DFT results

DFT-PBEsol predicts that GaScO₃ in Cm (+1.8% shear strain between [001] and [010]) has a computed smallest direct gap of 2.869 eV.
DFT-PBE predicts that ordered W₀.₅Mo₀.₅O₃ in P4mm (+2.4% biaxial strain in the (001) plane, other dimensions held) (remark: doubtful) has an energy relative to the unstrained cell of 22.51 meV/atom.
PBEsol+D3(BJ) gives Sn₃ZnO₄ in Pm-3m a computed band gap of 0.0 eV.
DFT-PBE gives BaTaNb₂O₆ in Cm a computed band gap of 0.0 eV.
DFT-PBE predicts that NbMn₂Al in Fm-3m (on the lattice of VMn2Al) has a mean distance to the nearest neighbour of 2.516 Å and a mean distance from the Nb site to its 8 nearest neighbours of 2.516 Å.
vdW-DF2 predicts that HfO₂ (hafnium dioxide) in C2/m (+1.6% biaxial strain in the (100) plane) has a hole mass (harmonic mean over directions) of 3.972 m_e, an energy relative to the unstrained cell of 5.850 meV/atom and a mean in-plane stress, positive in tension of 3.776 GPa.
DFT-PBEsol predicts that ScGaAl₂O₆ in R3 (R3 order with 75% unlike pairs) has a volume of 10 Å³/atom.
DFT-r2SCAN gives ordered Sn₀.₅Si₀.₅O₂ in C222₁ (on the lattice of GeSiO4) a bulk modulus of 21 GPa.
PET-MAD-S 1.6 (machine-learned potential) predicts that LiAsSe₂ in P4/mmm has a shear modulus (Hill average) of 30.84 GPa, a Young's modulus (Hill average) of 79.33 GPa, an energy relative to the C2/m structure of 141.6 meV/atom, a Poisson's ratio (Hill average) of 0.286, a longitudinal speed of sound in a polycrystal of 4.507 km/s and a transverse speed of sound in a polycrystal of 2.467 km/s.
DFT-PBEsol predicts that HfTiC2 in R-3m has a lattice constant a of 3.164 Å, a lattice constant c of 15.42 Å, a density of 9.327 g/cm³ and a mean distance to the nearest neighbour of 2.214 Å.
DFT-PBEsol gives Cd₃SSeTe in Cc a volume of 29 Å³/atom.
DFT (LDA) predicts that RbZn₄As₃ in P4/mmm (+1.5% biaxial strain in the (001) plane) has a volume of 21 Å³/atom. When unstrained RbZn4As3 (P4/mmm) is measured, the volume is 22.52 Å³/atom (200 K, diffraction).
DFT-PBE gives LaTiO₃ (lanthanum titanium trioxide) in P3m1 an energy of formation of -3.0 eV/atom.
RPBE predicts that MnTe (manganese(II) telluride) in Fm-3m (+1% biaxial strain in the (111) plane) (remark: not the ground state) has a net moment of 2.4 μB/atom.
DFT-PBEsol predicts that YNiBi in F-43m (on the lattice of YPdBi) has a net moment of 0.0 μB/atom.
DFT (LDA) gives ThPt₂Si₂ in I4/mmm (-2.4% biaxial strain in the (100) plane) a density of states within about 0.2 eV of the Fermi level of 0.462 states/eV per atom.
MACE-MPA-0 (machine-learned potential) predicts that Zr₂Rh₄AlSb in R-3m (-2% biaxial strain in the (0001) plane) has a volume of 17 Å³/atom.
DFT-PBE predicts that IrCu in P4/mmm (on the lattice of AlCu) (remark: doubtful) has a net moment of 0.3 μB/atom.
PBE+D3(BJ) gives ordered In₀.₇₅Ga₀.₂₅Se₀.₇₅S₀.₂₅ in P3m1 a lowest optical phonon at the zone centre (negative if imaginary) of 19.53 cm⁻¹.
DFT (LDA) predicts that ordered Mg₀.₇₅Zn₀.₂₅O in P4/mmm (-4.5% uniaxial strain along [001], other dimensions held) has a lowest optical phonon at the zone centre (negative if imaginary) of 152.5 cm⁻¹, a mean electronic relative permittivity of 3.488, a long-wavelength refractive index (mean over directions) of 1.868 and a birefringence (extraordinary less ordinary index) of -0.057.
PBE+D3(BJ) predicts that ordered SnS₀.₅Se₁.₅ in P2/m (+3.6% biaxial strain in the (001) plane) has an energy relative to the unstrained cell of 21.07 meV/atom and a mean in-plane stress, positive in tension of 3.558 GPa.
GLLB-SC gives Li2Co3TaO8 in R-3m (+2% uniaxial strain along [0001], other dimensions held) a computed smallest direct gap of 2.389 eV.
HSE06@PBE gives YAuO₂ in P6₃/mmc (-1.5% biaxial strain in the (0001) plane) a computed smallest direct gap of 3.504 eV.
DFT-r2SCAN predicts that Co₂NiSi₆ in P-3m1 (+2.4% biaxial strain in the (11-20) plane) has a density of states within about 0.2 eV of the Fermi level of 0.225 states/eV per atom.